First-principles data

alpha-PbO2-type SnO₂, Br(O) defect, 1 in 16 / DFT (LDA) / calculated largest spacing between adjacent energy levels near the Fermi level 0.368 eV / calculated energy gap between occupied and unoccupied states 0.000 eV [lab value: SnO2 (Pbcn): band gap = 3.74 eV (film, optical transmission)]